DFT results

1. rhombohedral rubidium germanium iodide: PET-OMat-S (machine-learned potential) shear modulus (Hill average) 4.28 GPa, Young's modulus (Hill average) 10.58 GPa, elastic constant C11 17.51 GPa, elastic constant C12 5.70 GPa, elastic constant C13 3.30 GPa, elastic constant C33 7.18 GPa
2. wurtzite indium antimonide, initially wurtzite: PET-MAD-S 1.6 (machine-learned potential) bulk modulus 44 GPa; vs experiment: InSb (zincblende, F-43m): bulk modulus 47.4 GPa
3. Cu2NiSn [Pm], +1.5% shear strain between [001] and [010]: rSCAN density of states within about 0.2 eV of the Fermi level 0.434 states/eV per atom, energy relative to the unstrained cell 0.471 meV/atom, shear stress 0.740 GPa
4. HfO<sub>9</sub>Sr<sub>3</sub>TiZr [Amm2], -1.5% biaxial strain parallel to (100): r2SCAN energy relative to the unstrained cell 7.616 meV/atom, mean in-plane stress, positive in tension -6.087 GPa
5. Al<sub>4</sub>As<sub>2</sub>PSb [Amm2]: r2SCANh calculated smallest direct gap 1.576 eV
6. cubic perovskite LAO: PBE+D3(BJ) (remark: doubtful: it includes the strain energy of another functional's geometry) energy of formation -3.4 eV/atom; vs experiment: LaAlO3 (perovskite, R-3c): formation enthalpy -1801.6 kJ/mol (298 K)
7. AsPRb<sub>2</sub>V [Immm], 3 GPa: LDA net moment 0.4 μB/atom
8. KBBF (BBe<sub>2</sub>F<sub>2</sub>KO<sub>3</sub>), -2.25% biaxial strain parallel to (0001): PBE lattice constant a 4.358 Å, lattice constant c 19.97 Å, density 2.334 g/cm³, mean distance to the nearest neighbour 1.604 Å, shortest distance from Be to its first shell of neighbours 1.550 Å, longest distance from Be to its first shell of neighbours 1.616 Å; vs experiment: unstrained BBe2F2KO3 (R32): a = 4.427, c = 18.744 Å (diffraction), density 2.4 g/cm³ (single crystal)